{"formula": "hexagonal close-packed magnesium", "case": "at 8 GPa", "experiment": "Mg (P63/mmc) at ambient pressure: volume 23.24 Å³/atom (diffraction)", "xc": "MEAM (force field)", "volume [A^3/atom]": 19.9}
{"formula": "Nb2VCN2", "sg": "I4mm", "xc": "PBEsol", "volume [A^3/atom]": 10.1}
{"formula": "B2 PdBe", "sg": "Pm-3m", "xc": "PBE", "electronic DOS in a window of about ±0.2 eV centered on the Fermi energy [states/eV per atom]": 0.419, "mean magnitude of the group velocity on the Fermi surface [10⁵ m/s]": 6.009, "polycrystalline shear modulus in the Voigt-Reuss-Hill approximation [GPa]": 65.11, "modulus of elasticity (Hill average) [GPa]": 173.9, "C11 [GPa]": 241.5, "C12 [GPa]": 142.9}
{"formula": "MAX-phase Ti2CGe", "case": "biaxially strained by +3% in the (0001) plane", "experiment": "unstrained Ti2CGe (P63/mmc): band gap 0 eV (a metal, no gap)", "xc": "r2SCAN", "calculated bandgap [eV]": 0.00}
{"formula": "MgZn2O3", "sg": "I4/mmm", "case": "-2.25% uniaxial strain along [001]", "xc": "LDA", "electron effective mass [mₑ]": 0.25}
{"formula": "kotulskite (palladium monotelluride)", "sg": "P6_3/mmc, hexagonal", "case": "biaxially strained by +1.5% in the (0001) plane, cell otherwise fixed", "experiment": "unstrained PdTe (NiAs-type hexagonal, P63/mmc): resistivity 61.7 μΩ cm (single crystal, 300 K, four-probe resistivity)", "xc": "PBEsol", "room-temperature resistivity [micro-ohm cm]": 23.1}
{"formula": "fcc platinum", "case": "biaxially strained by +3% in the (001) plane", "experiment": "unstrained Pt (Fm-3m): volume 15.08 Å³/atom (diffraction)", "xc": "r2SCAN", "volume [A^3/atom]": 15.5}
{"formula": "MgZnO2", "sg": "P-6m2, hexagonal", "xc": "optB88-vdW", "directional harmonic mean hole mass ⟨1/mh*⟩⁻¹ [mₑ]": 1.034}